DFT results

| Crystal | Symmetry | Method | Volume [Å³/atom] | observed |
|---|---|---|---|---|
| InVO4 | I41/a | r²SCAN | 10.9 | InVO4 (Cmcm): volume 13.53 Å³/atom (diffraction) |